First-principles data

1. CrPt5 (space group P4/mmm): MACE-MPA-0 (machine-learned potential) bulk modulus B 233 GPa
2. CaMg2NBi (space group P4/mmm): r2SCAN meta-GGA θ_D^el 397.6 K
3. PbZrO3 (space group R-3c): GW (G0W0 from HSE06) theoretical direct band gap 3.847 eV
4. SrCuPb (space group I41md): PET-MAD-S 1.6 (machine-learned potential) lowest zone-centre optic mode frequency (negative when imaginary) 45.72 1/cm
5. Mg2ScSn (space group P4/mmm), +1.2% (001) biaxial strain: vdW-DF-cx mean atomic volume 22 Å3/atom
6. HgSnS (space group P21/m): GGA-PBEsol theoretical energy band gap 0.0 eV
7. SnSi4Ge2C (space group Cm): HSE06 hybrid DFT (remark: doubtful: the cell isn't fully relaxed) theoretical energy band gap 0.0 eV
8. SnTe2 (space group Fdd2): r2SCAN meta-GGA mean atomic volume 44 Å3/atom
9. Cu2CoCrO4 (space group C2/m), +2.4% (001) biaxial strain: PBEsol+U (remark: doubtful: the run may have ended in a false, metastable or unconverged electronic or spin state) magnetic moment 0.2 μ_B/atom
10. TlMgAlI2Br4 (space group C2): DFT-LDA theoretical energy band gap 2.6 eV
11. Sc6SnSi2Te3 (space group C2/m): r2SCAN meta-GGA average distance from Si to its 6 nearest neighbors 2.737 Å, average distance from Sn to its 6 nearest neighbors 2.869 Å
12. V2CrS6 (space group P-31m): HSE06 hybrid DFT magnetic moment 0.4 μ_B/atom
13. Sc2HfIr2 (space group P-3m1), +0.75% uniaxial deformation along [11-20]: HSE06 hybrid DFT mean atomic volume 20 Å3/atom
14. MoIr5 (space group Cmmm): GGA-PBEsol mean atomic volume 14 Å3/atom
15. ZrTi3N4O2 (space group Cm): optB88-vdW (remark: doubtful: it includes the strain energy of another functional's geometry) ΔH_mix relative to Ti2N2O (C2/m) and Zr2N2O (C2/m) -7.135 meV per atom
16. CsRbHOBr (space group Cm): GGA-PBEsol bulk modulus B 14 GPa
17. Sr2OsRuFe2Si4 (space group C222): r2SCAN meta-GGA (remark: not the ground state) formation energy per atom -0.5 eV per atom
18. Nb3Zn2In (space group P4/mmm): DFT-LDA theoretical energy band gap 0.0 eV
19. NiAs-type MgTe (space group P63/mmc), +1% biaxial strain in the (0001) plane: r2SCAN meta-GGA mean atomic volume 27 Å3/atom [observed: unstrained MgTe (P63mc): volume 33.00 Å³/atom (diffraction)]
20. ScSe (space group P63mc): GGA-PBEsol electronic DOS in a window of about ±0.2 eV centered on the Fermi energy 1.745 states/eV per atom, average Fermi velocity 1.409 10⁵ m/s, orientationally averaged unscreened plasma frequency 2.428 eV, Drude plasma frequency for light polarized in the basal plane 2.543 eV, Drude plasma energy ħω_p along the c axis 2.179 eV, (ρλ)_avg over directions 13.24 10⁻¹⁶ Ω m²
21. LaCuO2 (space group P63/mmc): WC (remark: without LO-TO splitting) highest optical phonon frequency at Γ 700 1/cm [observed: LaCuO2 (3-layer polytype, R-3m): highest zone-centre phonon 652 cm⁻¹ (powder, Raman)]
22. In6Bi3Pt (space group Cm): r2SCAN meta-GGA (remark: doubtful: the cell and its end members may not have kept one structure) ΔH_mix relative to In3Bi2 (P-3m1) and In3Pt2 (P-3m1) 18.78 meV per atom
23. rhombohedral Sb: optB88-vdW theoretical energy band gap 0.0 eV [observed: Sb (amorphous): band gap 0.1 eV]
24. LiYTe2 (space group I41/amd): AM05 mean atomic volume 28 Å3/atom